We ran GGA-PBEsol on TaRh6Al5 (Cmmm) and found that its formation energy is -0.94 eV/atom.
When CaPb3 (Pm-3m) (-3% biaxial strain in the (001) plane) is calculated with PET-OMat-S (machine-learned potential) (remark: without LO-TO splitting), the highest zone-center phonon is 151 cm-1.
In the lab, UGeS (ZrSiS type, P4/nmm) shows an ordered moment of 1.3 μB (for U). When UGeS (#139) is calculated with HSE, the density of states within about 0.2 eV of the Fermi level is 0.202 states/eV per atom, the spin polarisation near the Fermi level is 20.70 % and the largest spin moment on one atom is 1.898 μB.
When ErAsO4 (#88) (at the lattice parameters of GdAsO4) is calculated with GGA-PBEsol, the mean distance to the nearest neighbour is 1.824 Å and the mean distance from the Er site to its 8 nearest neighbours is 2.380 Å.
As measured, unstrained NaMgSb (P4/nmm) has a volume of 27.57 Å³/atom (diffraction). When NaMgSb (#129) (uniaxially strained by +2% along [110]) is calculated with LDA, the volume is 25.9 Å³/atom.
When TiBi (#221) is calculated with OFR2, the formation energy is 0.03 eV/atom.
When ZnGaAlSe3Te (#1) is calculated with DD-r²SCANH, the calculated band gap is 2.74 eV.
We ran r²SCAN on Ge2ZrSnO6 (#6) and found that its hole mass (harmonic mean over directions) is 1.923 m_e.
When Sc5Cu4Al (#123) (uniaxially strained by +3% along [100]) is calculated with HSE, the volume is 18.0 Å³/atom.
When TiRuAl2 (F-43m) (+1.5% biaxial strain in the (111) plane) is calculated with GGA-PBEsol, the electron effective mass is 0.38 m_e.
We ran PET-OMat-S (machine-learned potential) on MgCu2-type HoAl2 (uniaxially strained by +3.6% along [001]) (remark: not the ground state) and found that its volume is 20.6 Å³/atom.
When LiMgPtBi (#216) is calculated with MACE-MPA-0 (machine-learned potential) (remark: without LO-TO splitting), the highest zone-center phonon is 249 cm-1.
We ran mBEEF on RbPrO2 (#166) (remark: doubtful: it includes the strain energy of another functional's geometry) and found that its formation energy is -2.86 eV/atom.
We ran PET-OMat-S (machine-learned potential) on V4CoSe8 (#12) and found that its bulk modulus is 48 GPa.
We ran PET-OMAD-S (machine-learned potential) on TiVB2 (#26) and found that its volume is 9.6 Å³/atom.
We ran LDA+SOC on Zr2WAl2 (#127) (at the lattice parameters of Zr2WSi2) and found that its density of states within about 0.2 eV of the Fermi level is 0.704 states/eV per atom.
When InGa2TeSe2 (#156) (+1% isotropic strain within the (0001) plane) is calculated with HSE06+D3, the calculated smallest direct gap is 0.793 eV, the energy relative to the unstrained cell is 1.477 meV/atom and the mean in-plane stress, positive in tension is 0.932 GPa.
When SrSnO3 (Imma) (+1.2% uniaxial strain along [010]) is calculated with PBEsol+D3(BJ) (remark: doubtful), the hole mass (harmonic mean over directions) is 1.808 m_e.
We ran GGA-PBEsol on U3RuRh2Sn3 (#174) (+1% isotropic strain within the (0001) plane) and found that its strain normal to the (0001) plane is -1.177 %.
We ran r²SCAN on Ag3Pd2Sn (#5) (10 GPa) and found that its volume is 15.9 Å³/atom.
When tetragonal CHN (2 GPa) is calculated with HSE06+D3, the calculated smallest direct gap is 8.151 eV.
When Sc5InN6 (P4/mmm) (-2% biaxial strain in the (001) plane) is calculated with r²SCAN, the volume is 11.4 Å³/atom.
When Ni2SiGe (#225) (12 GPa) is calculated with GGA-PBEsol (remark: without LO-TO splitting), the highest zone-center phonon is 266 cm-1.
When Ba2AlNbO6 (#225) is calculated with HSE, the calculated band gap is 4.62 eV.
We ran HSE06+D3 on C14H12N2O4 (P-1) (-0.8% biaxial strain in the (001) plane) (remark: doubtful) and found that its hole mass (harmonic mean over directions) is 4.798 m_e.
When KMg4PAs2 (P4/mmm) (at 1 GPa) is calculated with GW (G0W0@r²SCAN), the calculated band gap is 2.07 eV.
Measurements on unstrained SnS (orthorhombic, Pnma) find a hole mass of 0.95 m_e (density-of-states). We ran GGA-PBEsol on beta-SnS (+2% equibiaxial strain in (010), other strain components zero) (remark: doubtful) and found that its hole mass (harmonic mean over directions) is 0.105 m_e.
When C18H15NO2 (#4) (1.5 GPa) is calculated with M08-SO, the calculated band gap is 7.19 eV.
When RePd5Ge (#123) is calculated with r²SCAN (remark: doubtful: the run may have ended in a false, metastable or unconverged electronic or spin state), the volume is 15.4 Å³/atom.
When MgLa2Co2 (#65) (treated as non-magnetic) is calculated with SCAN+rVV10 (remark: doubtful: it includes the strain energy of another functional's geometry), the energy relative to the ferromagnetic start is 214.2 meV per Co atom.
When In4NAs3 (P3m1) (+1% uniaxial strain along [0001]) is calculated with GGA-PBEsol, the volume is 24.9 Å³/atom.
We ran HLE16 on LuBiC3N6 (#146) (remark: doubtful) and found that its hole mass (harmonic mean over directions) is 2.505 m_e.